Compound  Space group  Functional  Atomic volume [A^3/atom]  lab value
GdPdCd  P-62m, hexagonal  HSE  22  volume = 21.67 Å³/atom (diffraction)
BaSrAgBi  F-43m, cubic  PET-OMat-S (machine-learned potential)  36  -
AgCuGa2Se4  I-4, tetragonal  B3LYP  25  -
Sc3Pd2Ni  P-3m1, trigonal  r²SCAN+rVV10  17  -